Simulation summary

CaZn₂ [No. 74]; LAK; isotropic shear modulus 25.4 GPa; tensile modulus (isotropic) 64.6 GPa; polycrystalline Poisson's ratio ν 0.273; C11 113 GPa; C12 13.6 GPa; C13 32.8 GPa
FeCr₂O₄ [No. 227]; r²SCANh; isotropic shear modulus 66.8 GPa; tensile modulus (isotropic) 181 GPa; polycrystalline Poisson's ratio ν 0.350; C11 261 GPa; C12 172 GPa; C13 172 GPa; vs experiment: shear modulus 104.9 GPa (chromite, spinel, single crystal, 298 K), C11 322.5 GPa (chromite, single crystal, 298 K), C12 143.7 GPa (chromite, single crystal, 298 K)
spinel ZnCr₂S₄; optB86b-vdW; isotropic shear modulus 39.3 GPa; tensile modulus (isotropic) 103 GPa; polycrystalline Poisson's ratio ν 0.313; C11 135 GPa; C12 70.5 GPa; C13 70.5 GPa
alpha-PbAlO(BO₃); vdW-DF3-opt2; isotropic shear modulus 50.6 GPa; tensile modulus (isotropic) 127 GPa; polycrystalline Poisson's ratio ν 0.253; C11 87.4 GPa; C12 35.7 GPa; C13 88.4 GPa
CaFeSi₂O₆ [No. 15]; PBE+D3; isotropic shear modulus 57.6 GPa; tensile modulus (isotropic) 149 GPa; polycrystalline Poisson's ratio ν 0.290; C11 227 GPa; C12 91.0 GPa; C13 68.4 GPa; vs experiment: shear modulus 61.8 GPa (Brillouin scattering)
MnB₄ [No. 14]; r²SCANh; isotropic shear modulus 275 GPa; tensile modulus (isotropic) 626 GPa; polycrystalline Poisson's ratio ν 0.135; C11 577 GPa; C12 80.6 GPa; C13 104 GPa
H-phase Ti₂CS; DFT-r2SCAN; isotropic shear modulus 141 GPa; tensile modulus (isotropic) 338 GPa; polycrystalline Poisson's ratio ν 0.201; C11 352 GPa; C12 102 GPa; C13 104 GPa; vs experiment: shear modulus 129 GPa (polycrystal, sound velocity), Young's modulus 290 GPa (211 MAX phase), Poisson's ratio 0.16 (ultrasonic pulse-echo sound velocities)
rock-salt LiCl; revPBE; isotropic shear modulus 16.9 GPa; tensile modulus (isotropic) 42.2 GPa; polycrystalline Poisson's ratio ν 0.244; C11 41.5 GPa; C12 20.4 GPa; C13 20.4 GPa; vs experiment: shear modulus 19.3 GPa, Young's modulus 47.97 GPa (NaCl structure, polycrystal, 298 K, Voigt-Reuss-Hill average of single-crystal constants, from single-crystal elastic constants), Poisson's ratio 0.217 (rock salt, 300 K, Hill average of measured single-crystal constants, ultrasonic pulse), C11 49.27 GPa (single crystal, 300 K), C12 23.1 GPa (single crystal, 300 K)